Simulation summary

Compound, Space group, System, Method, Remark, Result, expt.
MgS₂, Pa-3, "(001) face, 12.1 Å film", LAK, doubtful: it includes the strain energy of another functional's geometry, surface energy 0.47 J/m², -
SrSnTeO6, P312, "Nb substituting for Sn, 1 in 6", r2SCAN, -, lattice constant a 5.332 Å; lattice constant c 5.349 Å; mean distance from the doped site to its 6 nearest neighbours 2.035 Å; change in volume per atom 0.166 %, -
Y₅SiSe₄, I4/m, "(100) face, 9.0 Å film", LDA, doubtful: it includes the strain energy of another functional's geometry, surface energy 1.18 J/m², -
Ni₁₀Ag₂ZnSb₃, P4mm, middle pair, r2SCAN, -, lattice constant a 3.827 Å; lattice constant c 14.32 Å; shortest distance between the two Ag atoms 3.718 Å, -
Nb₃Co₂Cu, P4/mmm, -, HSE12s, -, theoretical band gap 0.00 eV, -
Mg₂SiO₄, P-3m1, "Pd incorporated on the Mg sublattice (site 1 of 2), 1 in 8", r2SCAN+SOC, doubtful, theoretical widest gap near the Fermi level 1.760 eV, undoped Mg2SiO4 (Pnma): optical gap 8.4 eV (optical absorption and reflectivity)
Zr₅TaCoGa₂, Ama2, far pair, rMS-RPBEl, -, density of states within about 0.4 eV of the Fermi level 1.009 states/eV per atom, -
Ti₇CN₆, C2/m, "neutral Ti vacancy defect (site 4 of 4), 42-atom cell, from the pure elements", MS0, doubtful: it includes the strain energy of another functional's geometry, defect formation energy 2.71 eV, -